Within PBEsol, TiTaCu2 (P-6m2, No. 187) is found to have an average volume per atom of 14.5 Å³/atom.

face-centered cubic gold (P = 4.5 GPa) was studied in PBEsol, where its C44 equals 44.25 GPa, its ν_H equals 0.431, its longitudinal wave speed c_L in a polycrystal equals 3.494 km/s, its polycrystalline shear wave velocity equals 1.214 km/s and its Debye temperature from elastic constants equals 161.2 K. As measured, Au (Fm-3m) at ambient pressure has a longitudinal speed of sound of 3280 m/s. As measured, Au (cubic, Fm-3m) at ambient pressure has a C44 of 42 GPa (single crystal, 296.5 K). As measured, Au (fcc, Fm-3m) at ambient pressure has a Poisson's ratio of 0.42, a transverse speed of sound of 1.19 km/s and a Debye temperature of 165 K.

BaSr3 (Fm-3m, No. 225) was studied in PBEsol, where its bulk modulus B_0 equals 12 GPa.

Within PET-OMAD-S (machine-learned potential), marcasite FeS2 (Pnnm) is found to have an average volume per atom of 13.0 Å³/atom. Measurements on it find a volume of 13.61 Å³/atom (diffraction).

rock-salt cadmium sulfide was studied in HSE06, where its calculated energy band gap equals 0.84 eV. Measurements on CdS (wurtzite, P63mc) find a band gap of 2.42 eV (at Γ).

Within MEAM (force field), 3C-SiC (F-43m) (at 8 GPa) is found to have an average volume per atom of 10.0 Å³/atom. Measurements on SiC (F-43m) at ambient pressure find a volume of 10.35 Å³/atom (diffraction).

Within PBEsol, NbSiC2 (P3m1, No. 156) is found to have a G_VRH of 66.81 GPa, a polycrystalline Young's modulus (Hill) of 180.8 GPa, a C11 of 347.3 GPa, a C12 of 104.6 GPa, a C13 of 139.8 GPa and a C33 of 388.4 GPa.

B1 lithium fluoride (biaxially strained by +1% in the (111) plane, cell otherwise fixed) was studied in PBEsol (remark: doubtful), where its hole effective mass m_h* harmonically averaged over directions equals 2.297 m0.